Simulation summary

Calculations on InYO₃ in No. 8 with PBEsol yield a theoretical E_gap of 2.24 eV. As measured, InYO3 (P63cm) has a band gap of 3.8 eV (powder, diffuse reflectance edge). Calculations on Ba2Sb in Fm-3m (on the lattice of Ba2As) with HSEsol yield a theoretical E_gap of 0.00 eV. Calculations on SrNiSi2 in R-3m with HSE06 yield a theoretical E_gap of 0.00 eV. Calculations on Ga₄NAs₂Sb in No. 121 (under 1.5 GPa pressure) with B1WC yield a theoretical E_gap of 1.34 eV. With r2SCAN, we obtain for Cu₃MgB in No. 38 a theoretical E_gap of 0.00 eV. Calculations on HgYCsSe₃ in No. 63 with r2SCAN50 yield a theoretical E_gap of 4.76 eV. Experimentally, it has a band gap of 2.54 eV (single crystal, (001) face, single-crystal optical absorption). With DD-r2SCANH, we obtain for Al₂GaYN₄ in No. 25 (+3.6% axial strain along [010] at fixed cross-section) a theoretical E_gap of 3.70 eV. With PBE0, we obtain for ZnCdSSe in No. 25 (+1.2% (001) biaxial strain) a theoretical E_gap of 2.67 eV. When Cd0.5Zn0.5S0.5Se0.5 (wurtzite, P63mc) is measured, the band gap is 2.43 eV (film, 300 K, optical transmission). Calculations on Ti₃GeN₄O₂ in No. 1 with HSE06 yield a theoretical E_gap of 3.58 eV. With HSE06, we obtain for AlPtMo₃Nb₃ in No. 146 a theoretical E_gap of 0.00 eV. With DD-r2SCANH, we obtain for wurtzite ZnTe in P63mc (-2.4% biaxial strain in the (10-10) plane) a theoretical E_gap of 2.48 eV. In experiments on ZnTe (P63mc), the band gap is 2.3 eV (nanostructure, micro-photoluminescence of single nanowires at room temperature). With evGW0@r2SCAN, we obtain for InMnGaF6 in P312 (-1.5% biaxial strain in the (0001) plane) a theoretical E_gap of 6.71 eV. Calculations on In₂MgSe₄ in No. 82 with PBEsol+SOC yield a theoretical E_gap of 1.20 eV. With GLLB-SC, we obtain for SnScIO₆ in No. 149 (+2.4% (0001) biaxial strain) a theoretical E_gap of 1.88 eV. With r2SCAN, we obtain for FeVO₃ in No. 161 a theoretical E_gap of 0.00 eV. With HISS, we obtain for ReWS₃Te in No. 156 ([0001]–[1-100] shear strain: +3.38%) a theoretical E_gap of 0.00 eV. Calculations on Eu₂O₂Se in No. 164 (-3% [11-20] uniaxial strain) with HSE06 (remark: doubtful) yield a theoretical E_gap of 0.78 eV. With HSEsol, we obtain for W2MoS4Se2 in P-6m2 a theoretical E_gap of 1.38 eV. With PBEsol0, we obtain for cubic antiperovskite Mg₃NAs (under 5 GPa pressure) a theoretical E_gap of 3.00 eV. With MGGAC, we obtain for BaSeSO₆ in No. 146 (+1.6% (0001) biaxial strain) a theoretical E_gap of 5.11 eV. Calculations on GaInNAs in No. 31 with PBEsol yield a theoretical E_gap of 0.00 eV. With HSE06, we obtain for Sn₂W₂Te₅Se₃ in No. 6 a theoretical E_gap of 0.00 eV. With HSE06, we obtain for InAg₂CaS₄ in No. 121 a theoretical E_gap of 0.00 eV. With r2SCAN-L, we obtain for AlTa₄ in No. 87 a theoretical E_gap of 0.00 eV. With evGW@r2SCAN, we obtain for CuGeF₆ in No. 2 a theoretical E_gap of 9.33 eV. With EV93, we obtain for Al₃NP₂ in No. 156 (-2% (0001) biaxial strain) a theoretical E_gap of 0.31 eV. Calculations on PdRb₂Te₂ in No. 71 with HSE06 yield a theoretical E_gap of 1.10 eV. With MS2, we obtain for NaCsH₂I₄ in No. 97 a theoretical E_gap of 3.49 eV. With evGW@r2SCAN, we obtain for Hf₃Sr₂O₈ in No. 12 a theoretical E_gap of 7.07 eV. With HSE06, we obtain for chalcopyrite SnZnP₂ in No. 122 a theoretical E_gap of 1.72 eV. In experiments on it, the band gap is 1.66 eV. Calculations on ZnAg₂Se₄ in No. 88 (at the lattice parameters of Ag₂CdSe₄) with HSE06 yield a theoretical E_gap of 0.00 eV. With optB88-vdW, we obtain for V₃Ta₂TiN₆ in No. 156 a theoretical E_gap of 0.00 eV.